First-principles data

r2SCAN meta-GGA predicts that Na2O (P4/nmm) has a volume per atom of 13.6 Å³/atom. When Na2O (Fm-3m) is measured, the volume is 14.25 Å³/atom (diffraction).
r2SCAN+rVV10 predicts that BrClIr2Se2 (P3m1) has a volume per atom of 21.4 Å³/atom.
DFT (PBE) predicts that BTa4Te (Cmcm) has a volume per atom of 18.0 Å³/atom.
DFT (PBE) predicts that Cr2S3 (Pbcn) has a volume per atom of 16.6 Å³/atom.
r2SCAN meta-GGA gives CsMnP (P4/nmm) a volume per atom of 27.6 Å³/atom. Experiment gives it a volume of 26.67 Å³/atom (diffraction).
r2SCAN meta-GGA gives CdO6PbTi2 (P-3) a volume per atom of 14.2 Å³/atom.
DFT (PBE) predicts that alpha-Cl9Cs3Sb2 (P-3m1) has a volume per atom of 36.1 Å³/atom. Experiment gives Cl9Cs3Sb2 (P321) a volume of 33.68 Å³/atom (diffraction).
DFT (PBE) predicts that Ag2MnO3 (C2/m) has a volume per atom of 12.9 Å³/atom.